Computed values

chromium(II) chloride in I41/amd, no. 141
functional: r2SCAN+U
V/N: 24 Å3/atom
lab value: CrCl2 (Pnnm): volume 22.88 Å³/atom (diffraction)

(SeCl3)(SO3Cl) in P3, no. 143
functional: r2SCAN+D4
E_f: -0.7 eV atom⁻¹

tin(II) phosphite in Cc, no. 9
functional: DFT-HSE06
calculated energy band gap: 4.4 eV

Nb5Si2B in Fmmm
functional: DFT-PBE
E_f: -0.7 eV atom⁻¹